Relaxed structures from a DFT study of interstitial Ar in ZrSiO4 (I41/amd)

They can include metastable forms and reference structures, such as a clean host or a free molecule. Learned potentials proposed many of the starting structures, and made any amorphous part.

A periodic cell (ArO64Si16Zr16, charge +1, atomic moments summing to 0.9 μB), relaxed in r2SCAN with forces of up to 0.33 eV/Å left:
97
Lattice="6.6226 -6.6226 5.988 6.6226 6.6226 5.988 -6.6226 -6.6226 5.988" pbc="T T T"
O -1.172 -1.983 2.68
O 1.249 -1.714 2.674
Si 0.026 -1.736 3.747
Zr 3.378 1.64 3.752
O 3.357 -2.871 4.147
O 3.33 -0.444 4.173
O -0.011 -0.445 4.74
O 0.043 -2.895 4.871
Zr -0.032 -4.974 5.218
Si 3.333 -1.667 5.239
O -4.509 -4.966 5.644
O 2.025 -4.775 5.553
O -2.085 -4.987 5.661
O 4.46 -4.944 5.672
O 2.118 1.608 5.685
O 4.561 1.641 5.68
O 2.115 -1.679 6.318
O 4.553 -1.67 6.313
Si -3.301 -4.978 6.736
Si 3.16 -4.834 6.664
Zr 0.016 -1.659 6.741
Zr 6.644 -1.643 6.726
Si 3.334 1.591 6.736
Zr 6.702 4.837 6.737
O 6.666 -3.715 7.132
O 6.698 2.81 7.119
O 0.052 -6.186 7.167
O 7.017 -6.109 7.232
O 0.014 -3.744 7.184
O 6.612 0.408 7.15
Ar 4.836 -6.451 7.71
O 2.707 -6.109 7.681
O -3.289 -6.193 7.811
O 3.346 -3.753 7.843
O -3.29 -3.747 7.782
O 3.352 0.392 7.82
O 3.284 2.785 7.84
Zr 3.254 -8.478 8.231
Zr -3.286 -8.284 8.24
Si 0.029 -4.964 8.241
Zr 3.336 -1.651 8.244
Si 6.634 1.619 8.225
Si 6.8 -4.828 8.287
O -1.203 -8.269 8.649
O 1.224 -8.339 8.656
O -1.206 -1.652 8.671
O 5.421 -1.663 8.675
O 7.861 -1.669 8.651
O 1.24 -1.629 8.684
O -1.187 -4.991 9.311
O 1.231 -4.919 9.345
O 5.407 1.649 9.288
O 7.851 1.621 9.277
O 5.542 -4.78 9.353
O 7.96 -4.848 9.38
Si 0.002 -8.297 9.725
Si 6.65 -1.657 9.737
Si 0.01 -1.646 9.747
Zr 3.32 1.615 9.749
Zr 9.935 1.649 9.702
Zr 3.304 -4.918 9.797
O 3.377 -7.076 10.062
O 9.953 -2.9 10.108
O 3.284 -9.521 10.161
O 3.329 -2.881 10.176
O 9.937 -0.452 10.209
O 3.331 -0.45 10.169
O -0.004 -9.513 10.792
O 0.03 -7.07 10.783
O 0.05 -2.889 10.801
O 6.663 -2.855 10.838
O 6.659 -0.431 10.804
O -0.032 -0.457 10.873
Zr 0.034 -11.578 11.216
Si 3.337 -8.263 11.199
Zr 0.019 -4.991 11.22
Zr 6.661 -4.963 11.241
Si 3.343 -1.66 11.243
Si 9.953 -1.728 11.219
O 4.546 -4.99 11.641
O 2.127 -5.004 11.652
O 4.552 -8.275 12.275
O 2.112 -8.235 12.265
O 11.169 -1.878 12.282
O 8.738 -1.76 12.305
O 2.121 -1.685 12.305
O 4.56 -1.654 12.304
Si 3.344 -4.989 12.735
Zr 6.635 -1.668 12.714
O 6.63 -6.202 13.14
O 6.624 -3.763 13.162
O 3.341 -6.205 13.807
O 3.343 -3.758 13.788
Zr 3.33 -8.292 14.21
Si 6.626 -4.992 14.223
O 5.42 -4.994 15.314
O 7.845 -5.006 15.302

A periodic cell (ArO64Si16Zr16, charge +1, atomic moments summing to 0.9 μB), relaxed in r2SCAN with forces of up to 0.23 eV/Å left:
97
Lattice="6.6226 -6.6226 5.988 6.6226 6.6226 5.988 -6.6226 -6.6226 5.988" pbc="T T T"
O -1.228 -1.727 2.68
O 1.214 -1.711 2.656
Si 0.005 -1.671 3.746
Zr 3.338 1.687 3.743
O 3.298 -0.43 4.131
O 3.318 -2.854 4.174
O 0.031 -2.872 4.832
O -0.016 -0.427 4.791
Zr 0.044 -4.959 5.232
Si 3.307 -1.623 5.243
O -1.999 -4.856 5.614
O 4.507 -4.889 5.618
O 2.088 1.647 5.649
O 2.098 -4.97 5.663
O -4.398 -4.618 5.674
O 4.522 1.641 5.674
O 2.089 -1.624 6.314
O 4.532 -1.618 6.307
Si 3.316 -4.946 6.731
Si -3.136 -4.776 6.739
Zr -0.006 -1.647 6.744
Zr 6.631 -1.637 6.744
Si 3.296 1.652 6.742
Zr 6.478 4.827 6.744
Ar -5.013 -6.628 6.775
O 6.622 -3.741 7.148
O 0.018 -6.174 7.176
O 0.007 -3.731 7.177
O 6.646 0.425 7.156
O 6.577 2.832 7.157
O 6.092 -6.128 7.253
O 3.333 -6.167 7.805
O -2.972 -6.042 7.805
O 3.313 -3.728 7.788
O 3.292 0.445 7.835
O 3.285 2.878 7.81
O -3.215 -3.645 7.871
Si 0.011 -4.951 8.244
Zr 3.306 -1.643 8.227
Si 6.619 1.622 8.241
Zr -3.246 -8.339 8.279
Zr 3.294 -8.27 8.251
Si 6.512 -4.901 8.272
O -1.207 -8.28 8.669
O 1.224 -8.258 8.668
O 1.218 -1.657 8.694
O -1.226 -1.611 8.658
O 5.403 -1.626 8.66
O 7.84 -1.647 8.663
O 7.832 -5.032 9.215
O -1.185 -4.934 9.348
O 1.233 -4.946 9.315
O 5.402 1.626 9.296
O 7.849 1.667 9.296
O 5.376 -4.834 9.4
Si 0.012 -8.254 9.736
Zr 3.299 -4.964 9.741
Si -0.024 -1.636 9.743
Si 6.621 -1.645 9.737
Zr 3.327 1.696 9.745
Zr 9.93 1.662 9.735
O 3.335 -9.448 10.122
O 3.425 -2.884 10.077
O 3.322 -7.031 10.158
O 9.893 -2.864 10.176
O 9.936 -0.419 10.179
O 3.232 -0.43 10.264
O -0.014 -9.473 10.803
O 0.007 -7.042 10.804
O -0.08 -2.872 10.805
O 6.641 -2.864 10.813
O -0.057 -0.43 10.839
O 6.62 -0.427 10.81
Zr -0.064 -11.51 11.187
Si 3.316 -8.254 11.228
Zr -0.002 -4.973 11.223
Zr 6.62 -4.962 11.25
Si 3.356 -1.75 11.209
Si 9.891 -1.648 11.234
O 4.538 -4.952 11.687
O 2.096 -4.935 11.669
O 2.134 -2.156 12.231
O 4.535 -8.261 12.297
O 2.092 -8.25 12.295
O 11.102 -1.691 12.317
O 4.527 -1.645 12.325
O 8.692 -1.619 12.317
Si 3.318 -4.952 12.742
Zr 6.629 -1.637 12.727
O 6.642 -6.177 13.158
O 6.649 -3.734 13.167
O 3.295 -6.17 13.81
O 3.375 -3.763 13.856
Zr 3.31 -8.222 14.238
Si 6.642 -4.96 14.23
O 5.412 -4.95 15.3
O 7.837 -4.968 15.339

A periodic cell (ArO168Si42Zr42, charge +2), relaxed in r2SCAN with forces of up to 0.10 eV/Å left:
253
Lattice="-13.2452 0 5.988 -6.6226 -13.2452 0 3.3113 3.3113 14.9701" pbc="T T T"
O -4.53 -8.31 0.294
Si -3.308 -4.948 0.747
O -6.637 -12.808 1.187
O -6.646 -10.375 1.185
O -9.956 -12.808 1.823
O -3.316 -6.18 1.798
O -3.308 -3.736 1.826
Si -6.625 -4.974 2.243
Si -6.633 -11.588 2.266
Zr -3.289 -1.651 2.259
O -7.855 -8.276 2.661
O -5.414 -8.273 2.652
O -5.382 -1.661 2.674
O -1.208 -1.649 2.676
O -12.049 -11.585 3.316
O -7.854 -11.59 3.328
O -7.855 -4.953 3.304
O -5.41 -4.969 3.317
Zr -9.94 -11.591 3.741
Si -6.632 -8.271 3.729
Zr -3.314 -4.957 3.731
Zr -9.936 -5.018 3.754
Si -6.587 -1.657 3.759
O -3.331 -7.045 4.14
O -9.949 -9.506 4.156
O -9.953 -7.076 4.163
O -9.916 -2.913 4.192
O -3.299 -2.867 4.171
O -3.306 -0.43 4.169
O -13.27 -9.499 4.792
O -6.63 -9.49 4.803
O -13.254 -7.053 4.802
O -6.642 -7.05 4.801
O -6.604 -2.875 4.825
O -6.614 -0.433 4.82
O 0.005 -0.424 4.824
Zr -13.226 -11.584 5.246
Zr -6.626 -11.576 5.246
Si -9.955 -8.295 5.237
Zr -13.238 -4.968 5.233
Zr -6.621 -4.964 5.239
Si -3.301 -1.648 5.243
Si -9.905 -1.723 5.304
O -2.084 -4.956 5.647
O -17.773 -11.555 5.695
O -15.346 -11.601 5.694
O -11.152 -11.585 5.661
O -8.715 -11.579 5.665
O -11.15 -4.981 5.664
O -8.717 -4.985 5.664
O -4.529 -4.946 5.653
O -15.344 -8.29 6.285
O -11.175 -8.289 6.303
O -8.737 -8.283 6.306
O -4.558 -8.25 6.284
O -11.143 -1.688 6.334
O -4.52 -1.645 6.315
O -2.081 -1.64 6.313
O -8.692 -1.712 6.362
Si -9.932 -11.58 6.737
Zr -13.259 -8.268 6.721
Zr -6.662 -8.264 6.715
Si -9.933 -4.978 6.743
Si -3.304 -4.935 6.715
Zr -13.234 -1.675 6.749
Si -16.561 -11.586 6.782
Zr -6.602 -1.659 6.752
O -13.25 -10.363 7.149
O -6.629 -10.35 7.145
O -13.253 -6.181 7.149
O -6.629 -6.182 7.159
O -13.239 -3.748 7.155
O -6.629 -3.745 7.158
O -6.616 0.441 7.154
O 0.004 0.458 7.17
O -16.549 -10.365 7.834
O -9.944 -10.362 7.81
O -9.941 -6.194 7.815
O -3.29 -6.157 7.777
O -9.936 -3.76 7.819
O -3.304 -3.725 7.8
O -9.945 0.427 7.825
O -3.308 0.449 7.812
Si -13.246 -11.582 8.219
Si -6.63 -11.557 8.225
Zr -16.569 -8.267 8.217
Zr -9.962 -8.276 8.236
Zr -3.398 -8.237 8.175
Si -13.246 -4.967 8.229
Si -6.637 -4.96 8.23
Zr -3.305 -1.637 8.232
Zr -9.921 -1.671 8.267
O -14.483 -8.251 8.64
O -12.046 -8.256 8.645
O -5.458 -8.295 8.622
O -7.882 -8.27 8.661
O -7.83 -1.651 8.675
O -5.391 -1.653 8.662
O -12.017 -1.643 8.664
O -1.209 -1.605 8.654
O -18.654 -11.585 9.317
O -14.466 -11.591 9.291
O -12.028 -11.579 9.295
O -14.466 -4.959 9.298
O -12.029 -4.965 9.306
O -7.851 -4.967 9.309
O -5.415 -4.94 9.298
O -1.215 1.702 9.306
O 1.223 1.696 9.299
Zr -16.563 -11.586 9.745
Zr -9.931 -11.581 9.726
Si -13.266 -8.251 9.711
Si -6.655 -8.259 9.715
Zr -9.939 -4.974 9.74
Zr -3.337 -4.939 9.702
Si -6.608 -1.658 9.737
Si -13.233 -1.641 9.735
Si 0.011 -1.527 9.709
O -3.506 -7.028 10.038
O -16.579 -9.49 10.147
O -9.971 -9.497 10.172
O -9.959 -7.059 10.165
O -9.933 -2.879 10.17
O -3.3 -2.86 10.152
O -9.921 -0.436 10.167
O -3.297 -0.425 10.155
O -13.265 -9.477 10.772
O -6.617 -9.463 10.806
O -13.253 -7.042 10.803
O -6.635 -7.045 10.792
O -13.229 -2.862 10.8
O -6.614 -2.881 10.806
O -6.604 -0.443 10.813
O 0.012 -0.334 10.797
Zr -13.243 -11.6 11.165
Si -16.58 -8.26 11.2
Si -9.955 -8.273 11.24
Si -3.345 -8.2 11.16
Zr -6.629 -4.966 11.224
Zr -13.245 -4.945 11.215
Si -9.925 -1.655 11.237
Si -3.3 -1.644 11.228
Zr -0.004 1.718 11.236
O -15.329 -11.568 11.638
O -4.528 -4.978 11.648
O -2.086 -4.951 11.641
O -2.078 1.671 11.643
O 2.113 1.69 11.636
O -17.769 -11.61 11.667
O -11.163 -4.961 11.662
O -8.72 -4.997 11.666
O -4.523 1.61 11.652
O -15.357 -8.256 12.267
O -11.171 -8.259 12.327
O -8.734 -8.28 12.312
O -4.485 -8.196 12.314
O -8.704 -1.659 12.305
O -4.519 -1.659 12.303
O -11.139 -1.635 12.318
O -2.076 -1.643 12.298
Si -16.537 -11.574 12.722
Zr -13.271 -8.272 12.67
Zr -6.638 -8.251 12.713
Si -9.944 -4.983 12.735
Si -3.311 -4.987 12.722
Zr -6.614 -1.698 12.721
Zr -13.24 -1.632 12.714
Si -3.293 1.635 12.715
Zr 0.005 -1.557 12.756
O -13.165 -10.442 13.004
O -6.616 -3.763 13.145
O -13.284 -3.73 13.117
O -6.604 -10.331 13.155
O -13.209 -6.205 13.231
O -6.63 -6.193 13.151
O -6.689 0.37 13.187
O 0.02 0.49 13.152
O -16.591 -10.352 13.791
O -9.902 -10.395 13.794
O -9.998 -6.198 13.823
O -3.288 -6.215 13.794
O -3.306 -3.764 13.793
O -9.907 -3.749 13.794
O -3.273 0.419 13.789
O -9.829 0.482 13.837
Si -6.465 1.625 14.123
Zr -9.984 -8.329 14.233
Si -6.623 -4.976 14.223
Si -13.245 -4.911 14.221
Zr -9.914 -1.653 14.219
Zr -3.306 -1.669 14.219
Si 0.028 1.7 14.232
Zr -3.385 -8.305 14.294
O -12.175 -8.812 14.604
O -14.569 -8.414 14.61
O -7.893 -8.281 14.646
O -5.45 -8.281 14.647
O -7.837 -1.696 14.642
O -5.394 -1.669 14.649
O -12.008 -1.592 14.649
O -1.213 -1.617 14.641
O -7.61 2.243 15.209
O -7.846 -4.969 15.291
O -5.404 -4.978 15.29
O -14.451 -4.915 15.322
O -12.023 -4.747 15.285
O -5.333 1.569 15.271
O -1.193 1.674 15.296
O 1.239 1.67 15.305
Si -13.526 -9.366 15.363
Si -6.676 -8.281 15.72
Zr -3.311 -4.969 15.711
Zr -9.93 -4.938 15.71
Si -6.62 -1.67 15.711
Zr -3.249 1.628 15.718
Zr -9.995 1.702 15.706
O -16.557 -9.46 16.128
O -10.021 -7.085 16.135
O -3.307 -2.881 16.137
O -9.926 -2.843 16.133
O -9.9 -0.394 16.14
O -3.3 -0.443 16.14
O -9.948 -9.523 16.157
Ar -12.804 -6.997 16.38
O -6.673 -0.408 16.741
O -6.652 -7.06 16.787
O -6.614 -2.871 16.8
O -13.253 -2.72 16.811
O -13.281 -9.532 16.942
Si -9.962 -8.299 17.224
Zr -6.627 -4.978 17.21
Zr -13.267 -4.66 17.242
Si -9.924 -1.624 17.209
Zr -6.551 1.581 17.337
O -8.735 -4.973 17.621
O -11.177 -4.913 17.626
O -8.688 1.638 17.599
O -4.503 1.636 17.659
O -15.103 -7.63 17.774
O -11.188 -8.302 18.307
O -8.707 -1.655 18.285
O -11.155 -1.625 18.273
O -15.38 -8.937 18.503
Si -9.951 -4.96 18.7
Si -9.908 1.647 18.698
Zr -13.235 -8.367 18.858
O -13.21 -6.173 19.053
O -13.26 -3.701 19.155
O -6.543 2.814 19.217
O -9.907 0.422 19.762
O -9.957 2.833 19.82
Si -13.245 -4.988 20.177
O -12.023 -1.618 20.628
